DFT results

* ordered Si0.1Ge0.9 (#119): MACE-MPA-0 (machine-learned potential) (remark: without LO-TO splitting) highest phonon wavenumber at q = 0 (without LO–TO splitting) 343 1/cm
* La2AsSe (#15): DFT-LDA (remark: doubtful: it includes the strain energy of another functional's geometry) configurational energy (Pmmn ordering taken as zero) -4.009 meV atom⁻¹
* Cs2RbVF6 (P-1): PBE+U net spin moment 0.20 μB/atom
* Au7Mn2 (#162): GGA-PBEsol (remark: not the ground state) lowest ω_opt(Γ) (< 0 if imaginary) 53.85 1/cm
* NbSnAs (#129): GGA-PBEsol formation energy per atom -0.17 eV per atom
* AsSb (Fm-3m): vdW-DF3-opt1 (remark: doubtful: it includes the strain energy of another functional's geometry) formation energy per atom 0.05 eV per atom
* Au2Ag2Ga (#127): r²SCAN calculated band-gap energy 0.00 eV
* NiAs-type MgTe (#194): SevenNet-0 (machine-learned potential) V/N 27.0 Å^3/atom; vs experimental value: MgTe (P63mc): volume 32.42 Å³/atom (diffraction)
* Y2ScHf3Ir6 (#71): HSE density of states within about 0.4 eV of the Fermi energy 0.381 states/eV per atom
* CsInCuSe2 (#67): GGA-PBEsol V/N 29.7 Å^3/atom
* Li2O (Pnma), +3% biaxial strain in the (100) plane, other dimensions held: AM05 hole effective mass (harmonic mean over directions) 1.536 m₀
* TiSn3S7Te (P3m1), +1.2% uniaxial strain along [11-20]: rev-vdW-DF2 V/N 23.2 Å^3/atom
* cubic Mg2Ge: MS2 calculated band-gap energy 0.25 eV; vs experimental value: band gap 0.54 eV (polycrystal)
* Sn3SeTe2 (#139), same cell size and shape as Ge3SeTe2: GGA-PBEsol optical reflectivity at a wavelength of 589 nm 74.87 %, real part of the complex refractive index at 589 nm 3.003, optical extinction coefficient at a wavelength of 589 nm 5.636, real part of the complex refractive index at 193 nm 1.285, optical extinction coefficient at a wavelength of 193 nm 2.319
* Be2Si2P3Sb (C2): PET-OMAD-S (machine-learned potential) bulk modulus B0 83 GPa
* Sc2PtAl4Ge2 (#139): MS-B86bl density of states within about 0.2 eV of the Fermi energy 0.374 states/eV per atom
* Li2LaYS4 (#119): DFT-LDA calculated band-gap energy 2.00 eV
* Zr3Ta5Si8 (#6): PET-MAD-S 1.6 (machine-learned potential) (remark: without LO-TO splitting) highest phonon wavenumber at q = 0 (without LO–TO splitting) 470 1/cm
* Co3Ni2Cu (#99): PET-OMat-S (machine-learned potential) C44 124.5 GPa, Poisson's ratio (Voigt–Reuss–Hill average) 0.296, longitudinal sound velocity vl (polycrystalline) 5.702 km s⁻¹, polycrystalline shear wave velocity 3.067 km s⁻¹, Debye temperature from elastic constants 458.5 K
* ordered Ba0.25Sr0.25Ca0.5S2 (#89): PBEsol+D3(BJ) (remark: doubtful) conduction-band effective mass 0.54 m₀
* CsAgAu2Se2 (#12), +1.6% (001) biaxial strain, out-of-plane dimension fixed: r²SCAN hole effective mass (harmonic mean over directions) 0.526 m₀, E(ε) − E(0) 1.701 meV atom⁻¹, average in-plane normal stress (+ tensile, − compressive) 0.549 GPa
* Ni3Pd2Al (#12): PET-OMat-S (machine-learned potential) formation energy per atom -0.23 eV per atom
* Ti3Co5 (Cmmm), +1% uniaxial strain along [001], other dimensions held: GGA-PBEsol density of states within about 0.2 eV of the Fermi energy 0.660 states/eV per atom, spin polarization near the Fermi level -17.15 %, maximum atom-resolved spin moment 0.465 μB, E(ε) − E(0) 0.617 meV atom⁻¹, uniaxial tensile stress (negative in compression) 3.078 GPa
* Mn3Co4Ni5 (Pmm2): GGA-PBEsol formation energy per atom -0.01 eV per atom